Simulation summary

Task: estimate the PBEsol result for Al<sub>5</sub>As<sub>2</sub>PSb<sub>2</sub> [Imm2] (remark: doubtful).
Answer: average electron effective mass 0.34 m_0

Task: estimate the HSE06 result for As<sub>2</sub>CaNi<sub>2</sub>Y [P-3m1].
Answer: computed band gap E<sub>g</sub> 0.00 eV

Task: estimate the HSE06 result for chalcopyrite AgAlS<sub>2</sub> (-1.2% biaxial strain in the (110) plane).
Answer: computed E<sub>g</sub>^dir 3.223 eV, E<sub>strain</sub> 2.072 meV per atom and mean in-plane normal stress in the tension-positive convention -1.266 GPa
Experimentally, unstrained AgAlS2 (I-42d) has a band gap of 3.13 eV (single crystal, room-temperature gap).

Task: estimate the MACE-MPA-0 (machine-learned potential) result for Ba<sub>3</sub>O<sub>2</sub>Te [P-3m1].
Answer: bulk modulus K 45 GPa

Q: What does r2SCAN give for K2CdSnBi2 [P3m1] (remark: without LO-TO splitting)?
A: The maximum zone-center phonon frequency (no LO-TO splitting) is 147 cm-1.

Task: estimate the r2SCAN+rVV10 result for Au<sub>5</sub>Nb [Cmmm].
Answer: D(E) averaged from about 0.2 eV below to about 0.2 eV above E<sub>F</sub> 0.799 states/eV per atom

Task: estimate the BLYP result for Ag<sub>4</sub>Rh [I4/m] (+1.2% uniaxial strain along [001]).
Answer: average volume per atom 18.3 A^3/atom

Q: What does r2SCAN give for HgK<sub>2</sub>Se<sub>4</sub>Sn [I-42m] (remark: without LO-TO splitting)?
A: The maximum zone-center phonon frequency (no LO-TO splitting) is 238 cm-1.

Q: What does r2SCAN give for AlCuGa<sub>2</sub>La [Imm2] (on the lattice of LaPtGa2Al)?
A: The average nearest-neighbour interatomic distance is 2.626 angstrom and the average of the 5 shortest interatomic distances from the Cu site is 2.484 angstrom.

Q: What does PBEsol give for Mg2Cd2Hg2TeS5 [C2] (-3% uniaxial strain along [010])?
A: The computed E<sub>g</sub>^dir is 0.749 eV.

Task: estimate the HISS result for C1 Mo1 N2 Nb2 [I4/mmm].
Answer: D(E) averaged from about 0.2 eV below to about 0.2 eV above E<sub>F</sub> 0.268 states/eV per atom

Q: What does PBEsol give for NiPtTiZn [I-4m2] (-0.75% uniaxial strain along [100]) (remark: without LO-TO splitting)?
A: The maximum zone-center phonon frequency (no LO-TO splitting) is 281 cm-1.

Q: What does r2SCAN give for Au1 Te2 Y1 [R3̄m]?
A: The average electron effective mass is 0.28 m_0.

Task: estimate the B1WC result for geikielite (MgTiO3) [R-3].
Answer: average volume per atom 10.0 A^3/atom
When it is measured, the volume is 10.25 Å³/atom (diffraction).

Q: What does HSE06 give for CrNb<sub>5</sub> [Cmmm]?
A: The lowest optical-branch frequency at the BZ center (negative for an imaginary mode) is 120.8 cm-1.

Q: What does rVV10 give for HfS<sub>2</sub>Te<sub>2</sub>W [P-6m2]?
A: The G<sub>VRH</sub> is 22.86 GPa, the Hill Young's modulus E<sub>H</sub> is 58.35 GPa, the elastic stiffness c11 is 130.2 GPa, the elastic stiffness c12 is 40.81 GPa, the elastic stiffness c13 is 14.53 GPa and the elastic stiffness c33 is 47.83 GPa.